CaMgPt2O6 (space group R3) / vdW-DF3-opt1 / volume 11 Å³/atom
Mg2HfIn (space group P4/mmm, tetragonal) / DFT (r2SCAN) / volume 21 Å³/atom
Sr3InO (space group Pm-3m) / DFT-PBEsol / volume 27 Å³/atom
Cs3La3S3Te2Se (space group Cm, monoclinic) / DFT (r2SCAN) / volume 37 Å³/atom
K2TeS2 (space group Cmc21, orthorhombic) / DFT (LDA) / volume 26 Å³/atom
NiAl3 (space group Pmmm, orthorhombic) / SG4 / volume 14 Å³/atom
orthorhombic NiGe (space group Pnma, orthorhombic), +0.8% biaxial strain in the (010) plane / AM05 / volume 13 Å³/atom; vs experiment: unstrained NiGe (Pnma): volume 13.40 Å³/atom (diffraction)
trigonal Se, -1% biaxial strain in the (10-10) plane / r²SCAN+D4 / volume 27 Å³/atom; vs experiment: unstrained Se (P3121): volume 27.26 Å³/atom (diffraction)
MgLaNi2P2 (space group P-3m1, trigonal), -0.5% biaxial strain in the (11-20) plane / DFT-PBEsol / volume 15 Å³/atom
LiCaBN2 (space group I-4m2, tetragonal) / PET-OMAD-S (machine-learned potential) / volume 16 Å³/atom
Co2NiSi6 (space group P-3m1, trigonal) / DFT (LDA) / volume 12 Å³/atom
W5Pt (space group Cmmm, orthorhombic) / HISS / volume 16 Å³/atom
pyrite-type MgO2, -1.5% uniaxial strain along [001] / DFT (r2SCAN) / volume 9 Å³/atom
Pb6CdSe7 (space group I4/mmm, tetragonal) / LC-ωPBE / volume 28 Å³/atom
Sb2S2Se (space group R-3m, rhombohedral) / HSE06+D3 / volume 25 Å³/atom
HgBe3Te4 (space group Amm2) / hybrid DFT (HSE06) / volume 25 Å³/atom
TiWP2 (space group P-3m1, trigonal) / MACE-MPA-0 (machine-learned potential) / volume 14 Å³/atom
AgAu2SF2 (space group Immm, orthorhombic) / DFT-PBEsol / volume 17 Å³/atom
bulk Janus 3R-MoSSe / GFN1-xTB (tight binding) (remark: doubtful: it relaxed to a cell whose proportions differ from the given one's by over 8%) / volume 19 Å³/atom
stannite-type Cu2MnSnS4 / DFT-PBEsol / volume 20 Å³/atom
ScHf2B6 (space group P6/mmm, hexagonal) / DFT-PBEsol / volume 10 Å³/atom
PbCdSn2Te4 (space group P2/m, monoclinic) / BEEF-vdW / volume 34 Å³/atom
CaPd2PAs (space group I4mm, tetragonal) / r²SCAN-L / volume 18 Å³/atom
Zn2SnGeN4 (space group I-4, tetragonal), -0.5% uniaxial strain along [001] / PET-OMat-S+D3(BJ) (machine-learned potential) / volume 12 Å³/atom
Si (space group Ia-3), +1% biaxial strain in the (110) plane / PET-OMat-S (machine-learned potential) / volume 19 Å³/atom; vs experiment: unstrained Si (Ia-3): volume 18.26 Å³/atom (diffraction)
VRu2Si (space group Fm-3m) / DFT (r2SCAN) (remark: not the ground state) / volume 13 Å³/atom
Cr3Si (space group Fm-3m, cubic), -1.6% uniaxial strain along [001] / SevenNet-0 (machine-learned potential) / volume 11 Å³/atom; vs experiment: unstrained Cr3Si (Pm-3n): volume 11.81 Å³/atom (diffraction)
Sn3S5Se (space group P31m, trigonal), -1.5% biaxial strain in the (0001) plane / r²SCAN+D3(BJ) / volume 23 Å³/atom
LiAuTe2 (space group P3m1, trigonal) / DFT (LDA) / volume 27 Å³/atom
Sr2Rh3Zn (space group R-3m, rhombohedral) / DFT-PBEsol / volume 19 Å³/atom
Cu4Ni2Sn3Sb3 (space group R32, rhombohedral), +2% biaxial strain in the (11-20) plane / DFT (r2SCAN) / volume 19 Å³/atom
Li2MgCdBi2 (space group P-4m2) / PET-MAD-S 1.6 (machine-learned potential) / volume 26 Å³/atom